DFT results

* CaLa2S4 in No. 122, (001)-plane biaxial strain: -2%: vdW-DF2 computed band gap 1.9 eV; vs experiment: unstrained CaLa2S4 (Th3P4 type, I-43d): band gap 2.7 eV (powder)
* SrHfO3 in No. 74, (001)-plane biaxial strain: -1.5%: PBE computed band gap 4.0 eV; vs experiment: unstrained SrHfO3 (cubic perovskite, Pm-3m): band gap 6.1 eV
* clinoenstatite (MgSiO3) in No. 14: PBEsol formation energy -2.9 eV/atom; vs experiment: formation enthalpy -1547.8 kJ/mol (clinoenstatite, 298.15 K)
* SnSiO4 in Cmmm: PBEsol static dielectric constant 13
* GaAlNP in No. 160, in the unit cell of GaAlNAs: PBE mean distance to the nearest neighbour 2.092 Å, mean distance from the P site to its 4 nearest neighbours 2.355 Å
* Ga2Al2PAs3 in No. 115, (001)-plane biaxial strain: -1%: PBEsol volume 22 Å³/atom
* SiGe3 in No. 115, (001)-plane biaxial strain: -1%: Tersoff (force field) energy relative to the unstrained cell 2.153 meV/atom, mean in-plane stress, positive in tension -1.586 GPa
* SnGe9Si6 in No. 156: GFN1-xTB (tight binding) bulk modulus 73 GPa
* Al3PAs2 in No. 44: PBEsol+SOC computed smallest direct gap 1.456 eV
* PdPtS2 in No. 47, Pmmm-type order, 33% pairs of dissimilar atoms: PBE volume 19 Å³/atom
* Hf5S6Se4 in No. 156, (0001)-plane biaxial strain: -2%: PBE+D3(BJ) computed band gap 0.0 eV; vs experiment: unstrained HfS1.2Se0.8 (alloy, CdI2-type layered hexagonal, P-3m1): band gap 1.66 eV (300 K, optical absorption)
* BaCaTi2O6 in No. 225, in the unit cell of BaSrTi2O6: PBE mean distance to the nearest neighbour 2.157 Å, mean distance from the Ca site to its 12 nearest neighbours 2.818 Å